Computed values

| Crystal | Space group | System | Functional | Remark | Result | lab value |
|---|---|---|---|---|---|---|
| B6O | R-3m | - | GGA-PBEsol | - | CBM effective mass 0.33 m_e | - |
| ordered Cd0.75Zn0.25S | P3m1 | (0001)-plane biaxial strain: +2.4% | PET-OMAD-S (machine-learned potential) | - | strain energy 7.949 meV/atom; average in-plane stress (σ_xx + σ_yy)/2 (tensile > 0) 2.237 GPa | - |
| Al2PAs | P3m1 | +1.5% uniaxial strain along [11-20] | GFN1-xTB (tight binding) | - | volume per atom 21.6 Å3/atom | - |
| CuGaOTe | P3m1 | - | MACE-MPA-0 (machine-learned potential) | - | volume per atom 19.3 Å3/atom | - |
| LaAgSb2 (lanthanum silver antimonide) | P4/nmm | - | GGA-PBEsol | - | volume per atom 25.5 Å3/atom | - |
| GaBNSb | Pmn21 | - | PET-MAD-S 1.6 (machine-learned potential) | without LO-TO splitting | ω_max(Γ) 887 cm^-1 | - |
| HfZr2Nb2O10 (hafnium zirconium niobium oxide) | R-3m | (0001)-plane biaxial strain: +2% | vdW-DF-C09 | doubtful | density of states N(E) averaged over approximately E_F ± 0.4 eV 0.511 states/eV per atom | - |
| Ru3AgS3 (ruthenium silver sulfide) | P63/m | - | PET-MAD-S 1.6 (machine-learned potential) | - | heat of formation -0.16 eV per atom | - |
| NiAl (nickel monoaluminide) | P213 | - | GGA-PBEsol | - | density of states N(E) averaged over approximately E_F ± 0.2 eV 0.310 states/eV per atom | - |
| Y2ScIn3N6 | C2 | +1.6% uniaxial strain along [001] | PET-MAD-S 1.6 (machine-learned potential) | - | volume per atom 13.2 Å3/atom | - |
| cubic perovskite strontium titanium oxide | - | +1.5% biaxial (001) strain at constant perpendicular cell length | rigid-ion Morse (force field) | - | strain energy 6.115 meV/atom; average in-plane stress (σ_xx + σ_yy)/2 (tensile > 0) 5.193 GPa | - |
| Si3P4 | I-43d | - | PET-MAD-S 1.6 (machine-learned potential) | - | volume per atom 18.7 Å3/atom | - |
| ZnGeN2 (zinc germanium dinitride) | R-3m | (10-10)-plane biaxial strain: +1.5% | PET-OMAD-S (machine-learned potential) | - | volume per atom 9.7 Å3/atom | unstrained ZnGeN2 (Pna21): volume 11.40 Å³/atom (diffraction) |
| MnFe5Ni6 | P4/mmm | -3% biaxial strain in the (001) plane | DFT-LDA | - | calculated VBM–CBM gap 0.00 eV | - |
| Sc2InN3 (scandium indium nitride) | P4/mmm | +1.5% uniaxial deformation along [001] | HSEsol | doubtful: the step to a band edge, which was taken from another method's bands, may not hold here | calculated VBM–CBM gap 1.19 eV | - |
| La4PdCoO8 (lanthanum palladium cobalt oxide) | C2/m | - | MACE-MPA-0 (machine-learned potential) | without LO-TO splitting | ω_max(Γ) 700 cm^-1 | - |
| Cs3Sb | Fm-3m | at 2 GPa | r2SCAN meta-GGA | - | m_h* (harmonic average over directions) 0.706 m_e | - |
| Mg2CdZnO4 | P4/mmm | +3% biaxial strain in the (001) plane, other dimensions held | GGA-PBEsol | - | lowest zone-center optical phonon frequency (negative if imaginary) -30.49 cm^-1 | - |
| FeCo2Pd intermetallic | P4mm | (110)-plane biaxial strain: +3.6% | r2SCAN meta-GGA | - | calculated VBM–CBM gap 0.00 eV | - |
| Mg3ZnTe4 | Cmmm | -1.5% uniaxial strain along [001] | r2SCAN meta-GGA | - | lattice parameter a 8.477 angstrom; unit-cell parameter b 11.71 angstrom; unit-cell parameter c 4.146 angstrom; mass density 5.236 g/cc; avg. NN distance r_NN 2.832 angstrom; min. Te–1NN distance 2.700 angstrom | - |
| Ga2S2Te | I41md | - | GGA-PBE | - | volume per atom 27.0 Å3/atom | - |
| ordered WSe1.5Te0.5 | P3m1 | - | rev-vdW-DF2 | - | lattice parameter a 3.359 angstrom; unit-cell parameter c 13.35 angstrom; mass density 9.322 g/cc; avg. NN distance r_NN 2.581 angstrom; min. Te–1NN distance 2.719 angstrom; maximum distance from Te to its first-shell neighbors 2.719 angstrom | - |
| In3GaP2As2 | Pm | - | GGA-PBE | - | heat of formation -0.25 eV per atom | - |
| cubic strontium difluoride | Fm-3m | (110)-plane biaxial strain: -0.8% | PBE+D3(BJ) | doubtful | m_h* (harmonic average over directions) 2.132 m_e | - |